Calculated properties

WMoSe$_4$ [No. 187], at 4.5 GPa; r²SCAN+rVV10; volume per atom 19 A^3/atom
AuZnGa [F-43m]; MACE-MPA-0 (machine-learned potential); volume per atom 19 A^3/atom
tetragonal KHF$_2$, +1.5% uniaxial strain along [110]; DFT-PBEsol; volume per atom 13 A^3/atom; vs experimental value: unstrained KHF2 (I4/mcm): volume 13.68 Å³/atom (diffraction)
YSiGeNbS8 [I-4m2], -3% biaxial strain in the (001) plane; DFT-PBE; volume per atom 21 A^3/atom
TaNbCo6 [P4/mmm], +1% uniaxial strain along [100]; DFT (LDA); volume per atom 11 A^3/atom
Sr$_2$ZrNbO$_6$ [No. 123]; AM05; volume per atom 14 A^3/atom
VWN$_2$ [No. 25]; PET-OMat-S (machine-learned potential); volume per atom 10 A^3/atom
HfMoN$_2$ [No. 164], +0.75% uniaxial strain along [1-100]; DFT-r2SCAN; volume per atom 11 A^3/atom
rock-salt NaF [Fm-3m]; SCAN; volume per atom 12 A^3/atom; vs experimental value: volume 12.49 Å³/atom (341 K, diffraction)
Ta$_2$O$_5$ [No. 59]; PET-MAD-S 1.6 (machine-learned potential); volume per atom 14 A^3/atom; vs experimental value: Ta2O5 (Pmmm): volume 12.73 Å³/atom (diffraction)
cubic GeTe [No. 225]; DFT-r2SCAN; volume per atom 26 A^3/atom; vs experimental value: volume 26.81 Å³/atom (diffraction)
Ge$_2$SSe$_3$ [No. 5], -1.2% biaxial strain in the (001) plane; DFT-PBEsol; volume per atom 26 A^3/atom
zinc-blende HfC; LAK; volume per atom 16 A^3/atom
Sb6S2Se3Te4 [Cm]; PBE+D3(BJ); volume per atom 28 A^3/atom
beta-Ge3N4 [P63/m], started as P63; DFT-PBE; volume per atom 13 A^3/atom
WVC$_2$ [No. 25], -2.25% biaxial strain in the (100) plane; revPBE; volume per atom 10 A^3/atom
K$_4$NiCr$_2$O$_6$ [No. 12]; PBE+U; volume per atom 18 A^3/atom
RbSrClI$_2$ [No. 123], at 4 GPa; DFT-PBE; volume per atom 40 A^3/atom
AgAsSe2 [R-3m], at 1 GPa; DFT-r2SCAN; volume per atom 21 A^3/atom; vs experimental value: AgAsSe2 (R-3m) at ambient pressure: volume 22.54 Å³/atom (diffraction)
Zn$_{10}$SSe$_8$Te [No. 8], -3% biaxial strain in the (001) plane; Stillinger-Weber (force field); volume per atom 22 A^3/atom
Sr$_2$HfSnO$_6$ [No. 87], -1% uniaxial strain along [110]; SevenNet-0+D3(BJ) (machine-learned potential); volume per atom 14 A^3/atom
Hf$_3$V$_2$N$_5$ [No. 166]; SevenNet-0 (machine-learned potential); volume per atom 11 A^3/atom
V$_2$CrN$_3$ [No. 71]; DFT-PBE (remark: doubtful); volume per atom 9 A^3/atom
WMo [No. 65], +0.8% uniaxial strain along [001]; PET-OMat-S (machine-learned potential); volume per atom 16 A^3/atom